Calculated properties

| Crystal | Symmetry | Method | Result | experiment |
|---|---|---|---|---|
| CSi2Ge2 | Cm | HSE12s | computed band gap 0.0 eV | - |
| TaVC | P31m, trigonal | DFT-HSE06 | atomic volume 12 Å3/atom | - |
| Ti2AgAl8 | P4/mmm, tetragonal | DFT-r2SCAN | density of states within about 0.4 eV of the Fermi energy 0.378 states/eV per atom | - |
| YSeCl | F-43m, cubic | DD-r2SCANH | computed smallest valence-to-conduction band gap at the same k-point 3.877 eV; median of the energy distribution of optical transitions 7.108 eV | - |
| K2ScH5 | P4/mmm | DFT-HSE06 | computed smallest valence-to-conduction band gap at the same k-point 3.665 eV; directional harmonic mean hole mass ⟨1/m_h*⟩⁻¹ 2.498 m_0 | - |
| FeB-type hafnium monosilicide | - | DFT-r2SCAN | atomic volume 17 Å3/atom | volume = 16.97 Å³/atom (diffraction) |
| SrLuZn2Ga2 | P-3m1, trigonal | TM | density of states within about 0.2 eV of the Fermi energy 0.417 states/eV per atom | - |
| Ti2SiGeO8 | I-4m2 | HISS | electron band mass 2.91 m_0 | - |